Simulation summary

Formula & Symmetry & Case & measured & Method & Remark & Calculated band gap [eV] \\
\hline
Bi11 O48 P1 Sc12 & No. 5 & - & - & r²SCANh & - & 2.34 \\
Lu6ScIn5O18 & Cm & - & - & r²SCANh & - & 3.42 \\
Cu2ZnSiTe2S2 & C2 & - & - & HSE06 & - & 1.63 \\
anti-bixbyite Zn₃N₂ & - & - & Zn3N2 (Ia-3): band gap = 0.99 eV (film, optical gaps extrapolated to remove the Moss-Burstein shift) & HSE06 & - & 0.88 \\
Cs1 S4 Si1 Tm1 & No. 19 & - & - & HSE06 & 4f levels left out & 4.05 \\
Y7In8AlTe16 & R-3m & - & - & HSEsol & - & 0.00 \\
O28 Si7 Ti1 Y8 & No. 8 & non-spin-polarized & - & r²SCAN0 & - & 7.61 \\
Cs6 Mg1 Te4 & No. 186 & - & - & r²SCAN+rVV10 & - & 1.91 \\